First-principles data

1. vacancy-ordered double perovskite Cs2TeCl6: HSE calculated bandgap 3.6 eV; vs experiment: optical gap = 2.51 eV (powder, optical absorption edge)
2. In2Ga3AlN6 [Pm]: mBJ calculated bandgap 1.5 eV
3. IrCuAl2, (110)-oriented film, roughly 8 Å in thickness, outermost Al sites occupied by Pt: GGA-PBE calculated bandgap 0.0 eV
4. V3S4 [P63/m]: vdW-DF calculated bandgap 0.0 eV
5. ordered InTe0.25S0.75, free-standing 2D crystal: HSE06@PBE calculated bandgap 2.6 eV
6. Ir2SbAsS2 [P2_1]: GGA-PBEsol calculated bandgap 1.1 eV
7. ordered Sn0.5Ge0.5Se1.25S0.75, free-standing 2D crystal: PBE+D3+SOC calculated bandgap 0.5 eV
8. Pt2Al3, (10-10) film, about 11 Å thick: LDA calculated bandgap 0.0 eV
9. CdTe(110), d_slab = 11.3 Å: HSE06@PBE calculated bandgap 2.1 eV; vs experiment: bulk CdTe (zincblende, F-43m): band gap = 1.4 eV
10. ZnTe [F-43m]: HSE calculated bandgap 2.4 eV; vs experiment: band gap = 2.39 eV (2 K)
11. alpha-MoGe2(100), d_slab = 9.5 Å: optB86b-vdW calculated bandgap 0.0 eV; vs experiment: bulk MoGe2 (phase not stated): band gap = 0 eV (metallic, no gap)
12. CaPb3I8 [P-3m1]: GGA-PBE calculated bandgap 2.6 eV